Calculated properties

## Mg7Ge2Bi2 [P-4m2], start: r²SCAN
G₀W₀@r2SCAN results
G0W0-corrected r2SCAN minimum direct band gap: 1.10 eV
lowest direct bandgap relative to the fundamental bandgap (one-shot GW from r2SCAN): 0.00 eV

## WAs2Te2 [P3m1], start: r²SCAN
G₀W₀@r2SCAN results
G0W0-corrected r2SCAN minimum direct band gap: 1.30 eV
lowest direct bandgap relative to the fundamental bandgap (one-shot GW from r2SCAN): 0.23 eV

## B3ON2F [Pmmn], start: r²SCAN
G₀W₀@r2SCAN results
G0W0-corrected r2SCAN minimum direct band gap: 7.92 eV
lowest direct bandgap relative to the fundamental bandgap (one-shot GW from r2SCAN): 0.20 eV

## TaIrSn [F-43m], start: r²SCAN
G₀W₀@r2SCAN results
G0W0-corrected r2SCAN minimum direct band gap: 2.13 eV
lowest direct bandgap relative to the fundamental bandgap (one-shot GW from r2SCAN): 0.86 eV
measured: smallest direct gap = 2.4 eV (powder, diffuse reflectance)

## Be2(NH3)B4N4F4 [R3], start: r²SCAN
G₀W₀@r2SCAN results
G0W0-corrected r2SCAN minimum direct band gap: 7.37 eV
lowest direct bandgap relative to the fundamental bandgap (one-shot GW from r2SCAN): 0.42 eV

## Ba2Re2O9 [Pnma], start: r²SCAN
G₀W₀@r2SCAN results
G0W0-corrected r2SCAN minimum direct band gap: 4.75 eV
lowest direct bandgap relative to the fundamental bandgap (one-shot GW from r2SCAN): 0.00 eV

## CsScP2Se6 [P312], start: r²SCAN
G₀W₀@r2SCAN results
G0W0-corrected r2SCAN minimum direct band gap: 3.86 eV
lowest direct bandgap relative to the fundamental bandgap (one-shot GW from r2SCAN): 0.09 eV

## K2TeS2 [Cmc21], start: r²SCAN
G₀W₀@r2SCAN results
G0W0-corrected r2SCAN minimum direct band gap: 2.35 eV
lowest direct bandgap relative to the fundamental bandgap (one-shot GW from r2SCAN): 0.10 eV

## B6Sb [R-3m], start: r²SCAN
G₀W₀@r2SCAN results
G0W0-corrected r2SCAN minimum direct band gap: 3.37 eV
lowest direct bandgap relative to the fundamental bandgap (one-shot GW from r2SCAN): 0.26 eV

## ordered LaHf0.5Ti0.5O2N [Pc], start: r²SCAN
G₀W₀@r2SCAN results
G0W0-corrected r2SCAN minimum direct band gap: 3.67 eV
lowest direct bandgap relative to the fundamental bandgap (one-shot GW from r2SCAN): 0.08 eV

## ordered Hg0.5Zn0.5BeTe2 [Pmm2], start: r²SCAN
G₀W₀@r2SCAN results
G0W0-corrected r2SCAN minimum direct band gap: 2.23 eV
lowest direct bandgap relative to the fundamental bandgap (one-shot GW from r2SCAN): 0.00 eV

## Li2SrPbV2O8 [P-4], start: r²SCAN
G₀W₀@r2SCAN results
G0W0-corrected r2SCAN minimum direct band gap: 5.20 eV
lowest direct bandgap relative to the fundamental bandgap (one-shot GW from r2SCAN): 0.00 eV

## BeSiS3 [Pmna]
G₀W₀@r2SCAN results
G0W0-corrected r2SCAN minimum direct band gap: 4.72 eV
lowest direct bandgap relative to the fundamental bandgap (one-shot GW from r2SCAN): 0.77 eV

## chalcopyrite Ga0.5Al0.5N, start: r²SCAN
G₀W₀@r2SCAN results
G0W0-corrected r2SCAN minimum direct band gap: 4.72 eV
lowest direct bandgap relative to the fundamental bandgap (one-shot GW from r2SCAN): 0.00 eV

## NdOF [Pnma], start: r²SCAN
G₀W₀@r2SCAN results
remark: 4f levels left out
G0W0-corrected r2SCAN minimum direct band gap: 7.39 eV
lowest direct bandgap relative to the fundamental bandgap (one-shot GW from r2SCAN): 0.00 eV